First-principles data

Formula & Space group & Case & Functional & Remark & Result & experiment \\
\hline
PtRh$_{4}$ & I4/m & - & DFT (PBEsol) & - & mean density of states in a window of roughly ±0.2 eV centred on E$_{F}$ 1.410 states/eV per atom; modulus of rigidity (Hill average) 160.8 GPa; Young's modulus (Voigt–Reuss–Hill average) 408.3 GPa; elastic stiffness constant C$_{11}$ 484.4 GPa; elastic stiffness constant C$_{12}$ 186.9 GPa; elastic stiffness constant C$_{13}$ 214.5 GPa & - \\
Ti$_{6}$C$_{3}$N$_{2}$ & C2/m & - & WC & doubtful: it includes the strain energy of another functional's geometry & heat of formation -1.4 eV per atom & - \\
Ti$_{2}$V$_{3}$N$_{5}$ & P$\bar{6}$m2 & - & SevenNet-l3i5 (machine-learned potential) & - & modulus of rigidity (Hill average) 102.4 GPa; Young's modulus (Voigt–Reuss–Hill average) 273.0 GPa; elastic stiffness constant C$_{11}$ 384.1 GPa; elastic stiffness constant C$_{12}$ 201.2 GPa; elastic stiffness constant C$_{13}$ 151.6 GPa; elastic stiffness constant C$_{33}$ 738.0 GPa & - \\
ZrNb3C2P2 & P3m1 & - & MACE-MPA-0 (machine-learned potential) & - & average volume per atom 14 Å3/atom & - \\
Nb2CoAl3 & R-3m & - & SevenNet-l3i5 (machine-learned potential) & without LO-TO splitting & top zone-centre optical mode 574 cm-1 & - \\
Pt$_{5}$Cu & Cmmm & constrained to the Pt$_{5}$Au lattice & DFT (PBEsol) & - & mean density of states in a window of roughly ±0.2 eV centred on E$_{F}$ 1.141 states/eV per atom & - \\
MnCo$_{2}$Ni$_{9}$ & P4/mmm & - & PET-OMat-S (machine-learned potential) & - & average volume per atom 11 Å3/atom & - \\
Pb$_{4}$Ga$_{4}$GeS$_{12}$ & P$\bar{4}$2$_{1}$c & ε$_{biax}$ = +3.6% in the (001) plane & r2SCAN meta-GGA & - & average volume per atom 25 Å3/atom & unstrained Pb4Ga4GeS12 (P-421c): volume 23.43 Å³/atom (293 K, diffraction) \\